| Compound | Space group | System | Method | Remark | Result | experiment |
|---|---|---|---|---|---|---|
| HfSiC2 | #156 | under uniaxial strain of -2% in the [0001] direction | AM05 | - | electron effective mass 0.30 electron masses | - |
| tetragonal PTO | - | biaxial ε_∥ = +1%, (001) plane | PBEsol | without LO-TO splitting | highest zone-center phonon 625 cm⁻¹ | unstrained PbTiO3 (tetragonal perovskite, P4mm): highest zone-centre phonon = 626.8 cm⁻¹ (ceramic, 300 K, unpolarised Raman) |
| rock-salt BaS | Fm-3m | - | r2SCAN | - | volume 33.4 Å³ per atom | volume = 32.58 Å³/atom (diffraction) |
| CaGa2P2 | #194 | under biaxial strain of +2.4% in the (0001) plane, other dimensions fixed | CHGNet 0.3.0 (machine-learned potential) | without LO-TO splitting | highest zone-center phonon 195 cm⁻¹ | - |